Calculated properties

When TaSi$_{3}$Ge$_{4}$ [P$\bar{4}$3m] is calculated with GFN1-xTB (tight binding), the atomic volume is 22.9 A^3/atom.
When GaInPSb [Pmm2] ((001) biaxial strain, ε = +1%) is calculated with GGA-PBE, the atomic volume is 28.4 A^3/atom.
As measured, unstrained AgO4I (I41/a) has a volume of 14.51 Å³/atom (diffraction). We ran PBE+D3(BJ) on AgO$_{4}$I [I$\bar{4}$2m] ((001) biaxial strain, ε = -1%) and found that its atomic volume is 16.0 A^3/atom.
We ran SevenNet-0+D3(BJ) (machine-learned potential) on HfSSe [P3m1] and found that its atomic volume is 22.5 A^3/atom.
When Au$_{3}$TaS$_{2}$Te$_{2}$ [Cmm2] ((010) biaxial strain, ε = -0.8%) is calculated with r²SCAN, the atomic volume is 28.1 A^3/atom.
We ran SevenNet-l3i5 (machine-learned potential) on HgZnS$_{2}$ [P3m1] and found that its atomic volume is 23.5 A^3/atom.
We ran RPBE on Mg$_{3}$F$_{2}$Br$_{4}$ [I4/mmm] and found that its atomic volume is 27.6 A^3/atom.
Experiment gives unstrained Cu2O (Pn-3m) a volume of 12.96 Å³/atom (diffraction). We ran PET-OMAD-S+D3(BJ) (machine-learned potential) on cuprite (Cu$_{2}$O) ((001) biaxial strain, ε = +4.5%) and found that its atomic volume is 12.2 A^3/atom.
Experiment gives NiTe (P63/mmc) a volume of 18.15 Å³/atom (diffraction). We ran GGA-PBEsol on NiAs-type NiTe [P6$_{3}$/mmc] and found that its atomic volume is 17.7 A^3/atom.
We ran EAM (force field) on CoCu2Al [R3m] and found that its atomic volume is 12.8 A^3/atom.
We ran r²SCAN on Ta$_{2}$W$_{3}$MoC$_{6}$ [Cm] and found that its atomic volume is 10.7 A^3/atom.
We ran GGA-PBEsol on GeSiO$_{4}$ [Cmmm] (under uniaxial strain of +2% in the [100] direction) and found that its atomic volume is 8.8 A^3/atom.
We ran GGA-PBEsol on SnGe$_{3}$ [P3m1] (under uniaxial strain of +1.2% in the [0001] direction) and found that its atomic volume is 25.9 A^3/atom.
We ran MACE-MPA-0 (machine-learned potential) on Sn$_{2}$SeTe [Cm] (under uniaxial strain of +0.75% in the [001] direction) and found that its atomic volume is 30.6 A^3/atom.
In the lab, TiN (Fm-3m) shows a volume of 9.51 Å³/atom (diffraction). When TiN is calculated with GGA-PBEsol, the atomic volume is 9.3 A^3/atom.
When YAl$_{2}$GaN$_{4}$ [Cmmm] ((010) biaxial strain, ε = +3%) is calculated with GGA-PBE, the atomic volume is 10.8 A^3/atom.
We ran EAM (force field) on Ti$_{2}$CoCu [P4/mmm] (under uniaxial strain of +1% in the [100] direction) and found that its atomic volume is 14.5 A^3/atom.
When Cd$_{4}$SSe$_{2}$Te [Pm] (under uniaxial strain of -1.5% in the [010] direction) is calculated with PET-MAD-S 1.6 (machine-learned potential), the atomic volume is 29.3 A^3/atom.
When unstrained LiZnNbO4 (P4322) is measured, the volume is 11.09 Å³/atom (diffraction). We ran GGA-PBEsol on LiZnNbO$_{4}$ [P4$_{1}$22] ((100) biaxial strain, ε = -1%) and found that its atomic volume is 10.8 A^3/atom.
In experiments on unstrained Ni4B3 (C2/c), the volume is 8.52 Å³/atom (diffraction). We ran GGA-PBE on Ni4B3 [C2/c] (+2% biaxial strain in the (001) plane) and found that its atomic volume is 8.7 A^3/atom.
We ran GGA-PBE on HfZrO$_{4}$ [Pc] and found that its atomic volume is 11.8 A^3/atom.
We ran PBE+U on Na$_{3}$PtMnO$_{4}$ [Cmcm] and found that its atomic volume is 14.5 A^3/atom.
We ran r²SCAN on Ag3Pt [Pm-3m] and found that its atomic volume is 16.7 A^3/atom.
When SnGe$_{6}$Si [Cm] is calculated with GFN1-xTB (tight binding), the atomic volume is 24.9 A^3/atom.
When CuCo$_{2}$GaO$_{4}$ [C2/m] ((100) biaxial strain, ε = +1.6%) is calculated with PET-MAD-S 1.6 (machine-learned potential), the atomic volume is 10.3 A^3/atom.
In the lab, SiO2 (P3221) at ambient pressure shows a volume of 12.54 Å³/atom (diffraction). When SiO2 [P41212] (at 6 GPa) is calculated with non-SCC DFTB (tight binding), the atomic volume is 10.3 A^3/atom.
In the lab, FeTe (P63/mmc) shows a volume of 17.67 Å³/atom (diffraction). When FeTe [P6$_{3}$/mmc] is calculated with GGA-PBE (remark: not the ground state; doubtful), the atomic volume is 19.7 A^3/atom.
When ScLuAlInO$_{6}$ [R3] is calculated with GGA-PBE, the atomic volume is 12.9 A^3/atom.
In experiments on Cu (Fm-3m), the volume is 11.79 Å³/atom (293 K, diffraction). When Cu is calculated with r²SCAN, the atomic volume is 11.4 A^3/atom.
In experiments on NaCl (Fm-3m), the volume is 22.43 Å³/atom (298 K, diffraction). We ran PET-OMat-S (machine-learned potential) on NaCl and found that its atomic volume is 23.1 A^3/atom.
When Ta$_{3}$Nb$_{5}$N$_{8}$ [P3m1] ((0001) biaxial strain, ε = -2.4%) is calculated with MACE-MPA-0 (machine-learned potential), the atomic volume is 10.6 A^3/atom.
We ran MACE-MPA-0+D3(BJ) (machine-learned potential) on MgZn$_{5}$O$_{6}$ [R3] ((10$\bar{1}$0) biaxial strain, ε = -1.5%) and found that its atomic volume is 11.9 A^3/atom.